DFT results

Experimentally, Cu0.75Ni0.25 (alloy, Fm-3m) has a band gap of 0 eV (metallic, no gap).
Task: estimate the WC result for Cu3Ni in Pm-3m.
Answer: theoretical energy gap 0.0 eV

Task: estimate the r2SCAN result for nisbite (nickel diantimonide).
Answer: N(E) within ~0.2 eV of EF 0.397 states/eV per atom

Q: What does r2SCAN give for HgZn5Se6 in Pm, monoclinic?
A: The formation energy is -0.7 eV per atom.

Task: estimate the HSE06 result for H2Cd2O2BrCl in P3m1, trigonal.
Answer: theoretical smallest valence-to-conduction band gap at the same k-point 2.982 eV

Q: What does GFN1-xTB (tight binding) give for AlIn2Ga3N6 in Cm, monoclinic?
A: The arithmetic mean of the Voigt and Reuss shear moduli is 40.81 GPa, the VRH-averaged elastic modulus E is 106.4 GPa, the highest phonon frequency at q = 0 for the cell used in the calculation is 496.2 cm-1, the mixing energy relative to AlIn5N6 and AlGa5N6 in the P31m structure is -42.50 meV atom⁻¹, the isotropic Poisson ratio (VRH) is 0.303 and the hardness (Vickers, empirical estimate) is 6.163 GPa.

Q: What does PET-OMat-S (machine-learned potential) give for ordered BaSe0.25S0.75 in Pm-3m, cubic?
A: The formation energy is -2.1 eV per atom.

Q: What does HSE06@PBE give for ordered GaTe0.25Se0.5S0.25 in P2/m, monoclinic?
A: The theoretical energy gap is 1.4 eV.

Task: estimate the LDA result for a C_N center (next to 1 Sc and 5 Ti) in ScTi3N4 in Cmmm, orthorhombic (25% C).
Answer: N(E) within ~0.4 eV of EF 0.311 states/eV per atom

Q: What does PBEsol give for a (11-20)-oriented slab of ordered Cs0.5K0.5Br (about 7 Å thick, with Na for the outermost Cs)?
A: The E_vac − E_VBM is 6.0 eV.

Task: estimate the SevenNet-l3i5 (machine-learned potential) result for Ge substituting for Sb in BiSbSeTe2 in R3m (1 in 7) (remark: doubtful: it includes the strain energy of another functional's geometry).
Answer: substitution energy E_sub 0.2 eV

As measured, HgTe (F-43m) has a volume of 34.01 Å³/atom (diffraction).
Q: What does RPBE give for HgTe in F-43m?
A: The mean atomic volume is 39 Å³/atom.

Q: What does PBE give for a Ga_Si center in PdNiGeSi in Pmn2_1, orthorhombic (1 in 8)?
A: The substitution energy E_sub is -0.1 eV.